Computed values

HSE06@PBE run on MoW2Te2SSe3, sheet, biaxially strained in plane by -1.5% finished: calculated direct band gap = 1.975 eV
revPBE run on orthorhombic Mo2W (Fmmm), [100], [001] shear strain component = +3.6% finished: average DOS within approximately ±0.2 eV of the Fermi level = 0.583 states/eV per atom, Fermi velocity averaged over the Fermi surface = 6.983 10⁵ m/s, E_strain = 7.750 meV atom⁻¹, shear component of the stress tensor = 4.234 GPa
GGA-PBEsol run on monoclinic In3As2Sb (Cm) finished: formation enthalpy = -0.14 eV/atom
GGA-PBE run on Ta2AsP (Imm2) finished: mean atomic volume = 16.8 Å³/atom
DFT-LDA run on BiSbSeTe2, sheet (remark: doubtful) finished: VBM depth below vacuum = 5.69 eV
SevenNet-l3i5 (machine-learned potential) run on monoclinic Ge3Sb2S3Te3 (Cm), +1.5% biaxial strain parallel to (100), zero out-of-plane strain finished: E_strain = 2.286 meV atom⁻¹, average in-plane stress (tensile positive) = 0.816 GPa
mBJ run on orthorhombic Li3NaH4 (Pmmm), ε_biax = -0.75% in the (100) plane finished: electron effective mass = 0.54 mₑ
DFT-LDA run on monoclinic W2NbCN2 (C2), [100], [010] shear strain component = +1.5% finished: average DOS within approximately ±0.2 eV of the Fermi level = 0.296 states/eV per atom
WC run on CaMgNH (I-4m2) finished: mean atomic volume = 13.2 Å³/atom
PET-MAD-S 1.6 (machine-learned potential) run on cubic InB3As4 (P-43m) finished: Vickers hardness predicted by an empirical model = 9.865 GPa, polycrystalline P-wave velocity = 5.891 km/s, polycrystalline transverse sound velocity = 3.470 km/s, elastic Debye temperature θ_D = 444.4 K
LAK run on fluorite-type terbium(IV) oxide finished: magnetization M = 2.32 μB per atom
r2SCAN meta-GGA run on trigonal ZnCdMgO3 (P3m1), +4.5% [0001] uniaxial strain finished: calculated band gap E_g = 0.75 eV
DFT-LDA run on orthorhombic AlGa2As2Sb (Imm2), -2.25% [100] uniaxial strain finished: calculated direct band gap = 0.372 eV
WC run on thenardite (disodium sulfate), +4.5% biaxial strain parallel to (001), zero out-of-plane strain finished: electron effective mass = 0.52 mₑ
rigid-ion Morse (force field) run on ScAlO3 (R3c), -3.6% uniaxial strain along [0001], other dimensions held finished: E_strain = 12.98 meV atom⁻¹, uniaxial stress (+ tensile, − compressive) = -11.78 GPa
DFT-LDA run on tetragonal stannic sulfide (I-42d), ε_biax = -1.5% in the (100) plane finished: E_strain = 1.959 meV atom⁻¹, average in-plane stress (tensile positive) = -0.747 GPa
GGA-PBEsol run on LiSbO2 (C2/c) finished: mean atomic volume = 15.1 Å³/atom
HSE06 hybrid DFT run on monoclinic Pb4SSe2Te (C2/m), +1% [010] uniaxial strain finished: calculated band gap E_g = 0.76 eV
WC run on YScN2 (P4/mmm), +3.6% shear strain between [001] and [110] finished: minimum optical phonon frequency ω_min at the Γ point (imaginary modes negative) = -167.6 cm^-1
GGA-PBE run on cubic LiCd2Ge (F-43m), at a pressure of 1.5 GPa finished: calculated band gap E_g = 0.00 eV
B3LYP run on rhombohedral SnGeTe2 (R-3m), [1-100], [0001] shear strain component = +4.5% finished: calculated band gap E_g = 0.54 eV
r2SCAN meta-GGA run on HfGe3O8 (Immm) finished: density ρ = 7.129 g/cc, mean nearest-neighbor separation = 1.904 Å, a-axis length = 5.949 Å, cell parameter along the b axis = 6.331 Å, cell parameter along the c axis = 6.485 Å, ⟨d⟩ from the Ge site to its 6 NNs = 1.915 Å
r2SCAN+D3(BJ) run on In2GaAlP4 (R3m), at 3 GPa finished: mean atomic volume = 21.9 Å³/atom
PET-OMat-S (machine-learned potential) run on cubic InLaSr2 (Fm-3m) (remark: without LO-TO splitting) finished: ω_max(Γ) = 95 cm^-1
r2SCAN meta-GGA run on monoclinic PtTi6ZrSi8 (Pm), +1.5% [001] uniaxial strain finished: calculated band gap E_g = 0.00 eV
GFN1-xTB (tight binding) run on trigonal Ga2AlAs3 (P3m1) finished: mean atomic volume = 23.2 Å³/atom
GGA-PBE run on orthorhombic MoTa (Cmmm), ε_biax = +1.6% in the (001) plane finished: average DOS within approximately ±0.2 eV of the Fermi level = 0.727 states/eV per atom, Fermi velocity averaged over the Fermi surface = 6.526 10⁵ m/s, E_strain = 8.004 meV atom⁻¹, average in-plane stress (tensile positive) = 4.624 GPa
rev-vdW-DF2 run on hexagonal MgSnTe2 (P-6m2), at a pressure of 4 GPa finished: calculated band gap E_g = 0.00 eV
PBE+D3 run on monoclinic GaIn3SbAs3 (Pm) (remark: doubtful: the cell isn't fully relaxed) finished: mean atomic volume = 29.2 Å³/atom
GGA-PBEsol run on monoclinic Sn2CaBaO6 (Pm) (remark: without LO-TO splitting) finished: ω_max(Γ) = 759 cm^-1
r2SCAN meta-GGA run on body-centered cubic molybdenum finished: average DOS within approximately ±0.2 eV of the Fermi level = 0.564 states/eV per atom, Fermi velocity averaged over the Fermi surface = 8.338 10⁵ m/s, isotropic shear modulus μ (Hill approximation) = 126.8 GPa, VRH Young's modulus = 329.4 GPa, elastic stiffness c11 = 493.4 GPa, elastic stiffness c12 = 162.6 GPa [measured: shear modulus = 125 GPa (bcc, polycrystal), Young's modulus = 324 GPa (wire), C11 = 463.7 GPa (bcc, 298 K), C12 = 161.6 GPa (298 K, ultrasonic pulse superposition)]
r2SCAN meta-GGA run on cubic Ga4SbAs3 (P-43m) finished: calculated band gap E_g = 0.41 eV [measured: GaAs0.75Sb0.25 (alloy, F-43m): band gap = 1.08 eV (film, 300 K, photoemission)]